Simulation summary

At the HSEsol level, cubic Li₂IrSb in No. 216 shows a DOS within ~0.2 eV of E_F of 0.357 states/eV per atom and an average Fermi velocity of 8.761 10⁵ m/s.
According to WC, tetragonal LiMgLaPd₂ in No. 119 (ε = +1.6% along [100], all other strain components zero) has a DOS within ~0.2 eV of E_F of 0.488 states/eV per atom.
As measured, unstrained TiCo2Al (Fm-3m) has an ordered moment of 0.35 μB (for Co). At the TASK level, Heusler TiCo₂Al in No. 225 ((001) in-plane biaxial strain of +2.4%) (remark: doubtful) shows a DOS within ~0.2 eV of E_F of 0.299 states/eV per atom, an average Fermi velocity of 4.618 10⁵ m/s, a DOS spin polarization near E_F of 73.37 % and a highest spin moment of any atom of 0.981 Bohr magnetons.
According to DFT-PBEsol, orthorhombic Y₂Pt₂Ag in No. 71 has a DOS within ~0.2 eV of E_F of 0.532 states/eV per atom, a shear modulus (VRH average) of 30.40 GPa, a Hill Young's modulus E_H of 84.06 GPa, an isotropically averaged Drude plasma energy of 3.380 eV, a direction-averaged ρλ of 20.30 10⁻¹⁶ Ω m² and a VRH Poisson's ratio of 0.383.
At the DFT-HSE06 level, tetragonal ZrHf₂Ru₃ in No. 123 shows a DOS within ~0.2 eV of E_F of 0.160 states/eV per atom.
At the DFT-HSE06 level, tetragonal Ti₅WIn₂ in No. 139 shows a DOS within ~0.2 eV of E_F of 0.715 states/eV per atom.
At the DFT-PBEsol level, tetragonal Y₃RuZn₂ in No. 123 shows a DOS within ~0.2 eV of E_F of 0.806 states/eV per atom, a shear modulus (VRH average) of 36.54 GPa, a Hill Young's modulus E_H of 95.19 GPa, a c11 of 131.5 GPa, a c12 of 63.39 GPa and a c13 of 59.93 GPa.
According to DFT (LDA), tetragonal Au₂In₂BiSb in No. 115 ((001) in-plane biaxial strain of +3%) has a DOS within ~0.2 eV of E_F of 0.355 states/eV per atom and a ⟨σ_∥⟩ (tension positive) of 3.062 GPa.
At the DFT (LDA) level, cubic MnNiPtAl in No. 216 shows a DOS within ~0.2 eV of E_F of 0.611 states/eV per atom, an average Fermi velocity of 4.694 10⁵ m/s, a DOS spin polarization near E_F of -30.98 % and a highest spin moment of any atom of 3.458 Bohr magnetons.
At the r²SCAN+SOC level, orthorhombic VIr in No. 51 shows a DOS within ~0.2 eV of E_F of 1.292 states/eV per atom and an average Fermi velocity of 2.745 10⁵ m/s.
According to DFT-PBEsol, orthorhombic ZnSbS in No. 31 (at the lattice parameters of CoSbS) has a DOS within ~0.2 eV of E_F of 0.331 states/eV per atom, an isotropically averaged Drude plasma energy of 5.275 eV and a direction-averaged ρλ of 13.64 10⁻¹⁶ Ω m².
According to DFT-r2SCAN, rhombohedral TaW₂N₃ in No. 155 has a DOS within ~0.2 eV of E_F of 0.456 states/eV per atom, an isotropically averaged Drude plasma energy of 6.643 eV, an intraband plasma energy for polarisation parallel to the basal plane of 6.548 eV, an intraband plasma frequency ω_p (E ∥ c) of 6.830 eV, a direction-averaged ρλ of 7.089 10⁻¹⁶ Ω m² and a ρλ figure of merit for basal-plane transport of 7.205 10⁻¹⁶ Ω m².
At the DFT-r2SCAN level, CaAuSi in P4/nmm shows a DOS within ~0.2 eV of E_F of 0.516 states/eV per atom, an isotropically averaged Drude plasma energy of 3.945 eV, an intraband plasma energy for polarisation parallel to the basal plane of 4.412 eV, an intraband plasma frequency ω_p (E ∥ c) of 2.786 eV, a direction-averaged ρλ of 16.46 10⁻¹⁶ Ω m² and a ρλ figure of merit for basal-plane transport of 13.22 10⁻¹⁶ Ω m².
According to WC, cubic RhGa in No. 221 (at the lattice parameters of CoGa) has a DOS within ~0.2 eV of E_F of 0.326 states/eV per atom and an average Fermi velocity of 5.625 10⁵ m/s.
At the DFT-PBEsol level, tetragonal MgZr₂Rh in No. 99 (at a pressure of 4.5 GPa) shows a DOS within ~0.2 eV of E_F of 0.471 states/eV per atom and an average Fermi velocity of 4.156 10⁵ m/s.
According to N12, tetragonal Ta₂Cu in No. 139 has a DOS within ~0.2 eV of E_F of 0.704 states/eV per atom and an average Fermi velocity of 5.048 10⁵ m/s.
According to HSEsol, cubic ZrAuCuZn in No. 216 has a DOS within ~0.2 eV of E_F of 0.251 states/eV per atom and an average Fermi velocity of 6.474 10⁵ m/s.
At the DFT-PBEsol level, L12 ZrRh3 in Pm-3m shows a DOS within ~0.2 eV of E_F of 0.894 states/eV per atom, an average Fermi velocity of 4.363 10⁵ m/s, an isotropically averaged Drude plasma energy of 6.123 eV and a direction-averaged ρλ of 7.086 10⁻¹⁶ Ω m².
At the DFT-r2SCAN level, orthorhombic WNi in No. 51 shows a DOS within ~0.2 eV of E_F of 0.767 states/eV per atom and an average Fermi velocity of 3.638 10⁵ m/s.
At the AM05 level, CaIrCoSi2 in I-4m2 shows a DOS within ~0.2 eV of E_F of 0.345 states/eV per atom.
According to DFT (LDA), trigonal InGaPSb in No. 156 ((0001) in-plane biaxial strain of -2%) has a DOS within ~0.2 eV of E_F of 0.194 states/eV per atom and an average Fermi velocity of 3.645 10⁵ m/s.
At the r²SCAN+rVV10 level, hexagonal Zr₂N₂Te in No. 194 shows a DOS within ~0.2 eV of E_F of 0.089 states/eV per atom.
According to DFT-HSE06, W2RuNi in P4/mmm has a DOS within ~0.2 eV of E_F of 0.399 states/eV per atom, an average Fermi velocity of 6.791 10⁵ m/s, a shear modulus (VRH average) of 142.5 GPa, a Hill Young's modulus E_H of 371.4 GPa, a c11 of 421.3 GPa and a c12 of 314.9 GPa.
According to AM05, rhombohedral MoW₂N₃ in No. 155 has a DOS within ~0.2 eV of E_F of 0.485 states/eV per atom.